DFT results

triclinic Br2CuFeI2 (P1, no. 1); PBEsol+U; largest spin moment on one atom 3.973 μB
tetragonal Br2Cl4CsOsRb (I-4m2, no. 119); HSEsol; largest spin moment on one atom 1.539 μB
monoclinic C12H20CoN2O12 (C2/m, no. 12), at p = 1 GPa; r2SCAN+rVV10; largest spin moment on one atom 2.673 μB
monoclinic Mn6S4SeTe (Cm, no. 8), with the lattice vectors of Cd6S4SeTe; PBEsol; largest spin moment on one atom 4.497 μB
WV2S2Se4 (P3m1), spins alternating (11-20) planes; HSE06+D3(BJ); largest spin moment on one atom 0.699 μB
Ti5Co4Al (P4/mmm); r2SCAN; largest spin moment on one atom 1.225 μB
monoclinic AgBr6K2Mn (C2/m, no. 12), antiferromagnetic order between adjacent (001) planes; r2SCAN; largest spin moment on one atom 4.059 μB; energy relative to the ferromagnetic start 55.64 meV per Mn atom
orthorhombic Cu4O9P2 (Pnma, no. 62), with the lattice vectors of Ni4P2O9; PBEsol+U; largest spin moment on one atom 0.755 μB
Cs2MnF6 (P-3m1), +2% biaxial strain in the (0001) plane, other dimensions held; vdW-DF-cx; largest spin moment on one atom 2.624 μB
tetragonal Ag2CuFeO8P2 (P-4, no. 81), uniaxial strain ∥ [001]: +3%, transverse dimensions constant; PBEsol; largest spin moment on one atom 3.552 μB; energy relative to the unstrained cell 1.335 meV/atom; uniaxial stress, positive in tension 1.071 GPa
orthorhombic In2NiO4 (Imma, no. 74); LDA+U; largest spin moment on one atom 1.762 μB
Ba2NiO4 (Fd-3m); PBEsol+SOC (remark: doubtful); largest spin moment on one atom 0.000 μB
CsTiSe2 (C2/c), -1% biaxial strain in the (100) plane; LAK; largest spin moment on one atom 0.885 μB
monoclinic Fe2K6O5 (Cm, no. 8), uniaxial strain ∥ [001]: +1.6%; PBEsol; largest spin moment on one atom 3.184 μB; energy relative to the unstrained cell 0.418 meV/atom; uniaxial stress, positive in tension 0.501 GPa
orthorhombic Hf2O5Ti (Cmc21, no. 36), at p = 6 GPa; HSE06; largest spin moment on one atom 1.360 μB
tetragonal F6HoKNaRb (P4/nmm, no. 129); r2SCAN; largest spin moment on one atom 3.889 μB
rhombohedral CrF6Ni (R-3, no. 148), ε_biax = -3% in the (0001) plane; LDA (remark: doubtful: the run may have ended in a false, metastable or unconverged electronic or spin state); largest spin moment on one atom 0.000 μB
monoclinic Cr5RbS8 (C2/m, no. 12); revTPSS; largest spin moment on one atom 2.971 μB
trigonal Cl6CrRbV (P-31c, no. 163), ε_biax = +1.5% in the (0001) plane; WC; largest spin moment on one atom 3.021 μB
monoclinic CrI3Rb (C2/m, no. 12), antiferromagnetic order between adjacent (001) planes; WC; largest spin moment on one atom 3.861 μB
trigonal Bi3O9RuSc2 (P-3m1, no. 164), with the lattice vectors of Bi3RuFe2O9; HSE06; largest spin moment on one atom 1.103 μB
trigonal F6GaKNi (P312, no. 149); BEEF-vdW; largest spin moment on one atom 1.702 μB
rhombohedral Cl6Na2Os (R-3, no. 148), (0001) biaxial strain, ε∥ = -1.5%, ε⊥ = 0; r2SCAN+rVV10; largest spin moment on one atom 1.335 μB; energy relative to the unstrained cell 1.810 meV/atom; mean in-plane stress, positive in tension -0.870 GPa
trigonal C2Cr3N4Ta3 (P3m1, no. 156); HSE12s; largest spin moment on one atom 2.737 μB
MnHgI2 (C2/m); r2SCAN; largest spin moment on one atom 4.421 μB
cubic PPtTb (F-43m, no. 216); HSE06; largest spin moment on one atom 5.934 μB
SrRuFeO6 (P-31c), -3% biaxial strain in the (0001) plane; PBEsol (remark: doubtful); largest spin moment on one atom 1.730 μB; mean in-plane stress, positive in tension -7.789 GPa
wolframite-type MoNiO4, uniaxial strain ∥ [010]: +1.6%, transverse dimensions constant; HSE06; largest spin moment on one atom 1.738 μB; energy relative to the unstrained cell 1.736 meV/atom; uniaxial stress, positive in tension 3.616 GPa [lab value: unstrained MoNiO4 (C2/m): ordered moment 1.45 μB (for Ni, 1.5 K, neutron powder diffraction)]
monoclinic C6HfSi4V (Cm, no. 8); HSE06; largest spin moment on one atom 1.047 μB
orthorhombic Co3Si2Y (Imma, no. 74); PBE; largest spin moment on one atom 0.000 μB
FePb2TaO6 (I4/m); r2SCAN (remark: not the ground state); largest spin moment on one atom 4.088 μB [lab value: FePb2TaO6 (alloy, R3m): ordered moment 3.08 μB (for Fe, 10 K, neutron powder diffraction)]
rhombohedral Mn3O6W (R-3, no. 148), uniaxial strain ∥ [11-20]: -1.5%; rSCAN (remark: not the ground state); largest spin moment on one atom 4.482 μB [lab value: unstrained Mn3O6W (Ni3TeO6-type, R3): ordered moment 4.4 μB (for Mn, 5 K, neutron powder diffraction)]